Simulation summary

YTlSSe (space group P$\bar{6}$m2) was studied in PET-MAD-S 1.6 (machine-learned potential), where its volume per atom equals 28 Å3/atom.
CuC$_{2}$N$_{3}$ (space group Cmcm) (under biaxial strain of -1% in the (001) plane) was studied in r2SCAN+D3(BJ), where its volume per atom equals 13 Å3/atom.
LaAgZnGa$_{2}$ (space group F222) was studied in GAM, where its volume per atom equals 21 Å3/atom.
Within DFT-PBEsol, RbSnInF$_{6}$ (space group P1) is found to have a volume per atom of 18 Å3/atom.
Within vdW-DF-cx, MnS$_{2}$ (space group R$\bar{3}$m) is found to have a volume per atom of 17 Å3/atom. Measurements on MnS2 (Pa-3) find a volume of 18.76 Å³/atom (diffraction).
ordered Mg$_{0.8}$Zn$_{0.2}$O (space group I4/m) was studied in r2SCAN+D3(BJ), where its volume per atom equals 9 Å3/atom.
Within DFT-HSE06, InBiO$_{4}$ (space group Cmmm) (under biaxial strain of -1.5% in the (001) plane) is found to have a volume per atom of 13 Å3/atom.
Within DFT-PBEsol, LaNiPtGa (space group R3m) is found to have a volume per atom of 19 Å3/atom.
AgSc$_{2}$AsSe$_{2}$ (space group I$\bar{4}$m2) was studied in DFT-HSE06, where its volume per atom equals 28 Å3/atom.
Within DFT-r2SCAN, Y7InO12 (space group Pm) is found to have a volume per atom of 13 Å3/atom.
KAgZrF$_{6}$ (space group P312) (at 5 GPa) was studied in r2SCAN+rVV10, where its volume per atom equals 15 Å3/atom.
ordered BaCa$_{2}$PSb$_{0.5}$As$_{0.5}$ (space group I4mm) was studied in DFT-PBEsol, where its volume per atom equals 36 Å3/atom.